Calculated properties

Crystal  Space group  System  Theory  Remark  Result  expt.
InScN2  P3m1  -  DFT (PBEsol)  -  harmonic mean of the directional hole effective masses 0.403 m₀  -
Ti2AgNaRb2O6  No. 5  shear strain of +6.75% between the [001] and [010] directions  r2SCAN meta-GGA  doubtful  harmonic mean of the directional hole effective masses 5.402 m₀  -
SbSI  No. 62  -  DFT-LDA  doubtful  harmonic mean of the directional hole effective masses 0.560 m₀  -
ScCsRb2F6  No. 87  -1.2% (110) biaxial strain  r2SCAN meta-GGA  doubtful  harmonic mean of the directional hole effective masses 3.516 m₀  -
W2Se3S  -  sheet  DFT (PBE)  -  harmonic mean of the directional hole effective masses 0.442 m₀  -
AlGaIn2O6  No. 187  -0.8% [0001] uniaxial strain  DFT (PBE)  doubtful  harmonic mean of the directional hole effective masses 1.886 m₀  -
Ge2SnN4  No. 6  -  r2SCAN meta-GGA  doubtful  harmonic mean of the directional hole effective masses 3.522 m₀  -
Y2O3  P21/m  +1.5% biaxial strain in the (010) plane  DFT-LDA  -  harmonic mean of the directional hole effective masses 1.187 m₀; elastic strain energy 6.691 meV per atom; mean in-plane stress σ∥ (positive = tensile) 5.376 GPa  -
h-BN  P63/mmc  +2% biaxial strain in the (0001) plane, other dimensions held  rev-vdW-DF2  doubtful  harmonic mean of the directional hole effective masses 0.954 m₀  -
ZnLiF3  No. 62  -  DFT (PBE)  -  harmonic mean of the directional hole effective masses 2.214 m₀  -
PbTeO3  No. 11  -  DFT (PBEsol)  -  harmonic mean of the directional hole effective masses 1.257 m₀  -
GaScYN3  No. 156  -  optB88-vdW  -  harmonic mean of the directional hole effective masses 0.643 m₀  -
AgSO3  No. 11  -  PBEsol+U+D3  doubtful  harmonic mean of the directional hole effective masses 1.884 m₀  -
tetragonal TiPbO3  No. 99  -  rev-vdW-DF2  -  harmonic mean of the directional hole effective masses 0.490 m₀  -
BaSrZr2O6  Fm-3m  -2.4% biaxial strain in the (001) plane  GLLB-SC  doubtful  harmonic mean of the directional hole effective masses 1.842 m₀  -
Zn6SSe5  No. 8  -  DFT (PBE)  -  harmonic mean of the directional hole effective masses 0.241 m₀  -
Hf2GeSiO8  No. 35  -  DFT (PBE)  -  harmonic mean of the directional hole effective masses 2.092 m₀  -
InScO3  No. 161  pressure: 12 GPa  AM05  -  harmonic mean of the directional hole effective masses 1.911 m₀  -
SnSiO4  No. 7  [010] axis strained by +3%, remaining dimensions unchanged  DFT (PBEsol)  -  harmonic mean of the directional hole effective masses 4.996 m₀; elastic strain energy 0.758 meV per atom; uniaxial normal stress (compression negative) 0.826 GPa  -
Ge2ZrTiO6  Pmm2  -  DFT (PBE)  doubtful  harmonic mean of the directional hole effective masses 0.648 m₀  -
GaAl3Sb2As2  No. 42  +0.8% (001) biaxial strain  DFT (PBE)  -  harmonic mean of the directional hole effective masses 0.125 m₀; elastic strain energy 0.926 meV per atom; mean in-plane stress σ∥ (positive = tensile) 0.705 GPa  -
Hf2BiKO6  No. 123  -  mBJ  doubtful  harmonic mean of the directional hole effective masses 1.984 m₀  -
Al2GaInN4  No. 6  -  DFT (PBE)  -  harmonic mean of the directional hole effective masses 0.559 m₀  -
Pb2CaSrO6  No. 44  -  DFT-LDA  -  harmonic mean of the directional hole effective masses 0.963 m₀  -
Hf2SrBaO6  No. 123  -  vdW-DF  doubtful  harmonic mean of the directional hole effective masses 1.237 m₀  -
wurtzite InP  -  -3% (11-20) biaxial strain  PBE+D3  -  harmonic mean of the directional hole effective masses 0.182 m₀  InP (P63mc): hole mass 0.81 m_e (nanostructure, along c, magneto-photoluminescence up to 29 T)
In6AlP7  I-4m2  +4.5% biaxial strain in the (001) plane, other dimensions held  DFT-LDA  -  harmonic mean of the directional hole effective masses 0.089 m₀; elastic strain energy 44.34 meV per atom; mean in-plane stress σ∥ (positive = tensile) 5.983 GPa  -
Zr3SnPb2O9  No. 164  using the Pb2SnTi3O9 cell parameters  r2SCAN meta-GGA  -  harmonic mean of the directional hole effective masses 0.404 m₀  -
Nb2TaLi3O9  No. 8  -  DFT (PBEsol)  -  harmonic mean of the directional hole effective masses 1.629 m₀  -
BiCuSbCl  No. 156  -  PBE+D3(BJ)  doubtful  harmonic mean of the directional hole effective masses 0.194 m₀  -
SrCaHf2O6  Cmmm  -  r2SCAN meta-GGA  doubtful  harmonic mean of the directional hole effective masses 1.306 m₀  -
Zr3CaBa2O9  No. 65  -  r2SCAN meta-GGA  doubtful  harmonic mean of the directional hole effective masses 1.278 m₀  -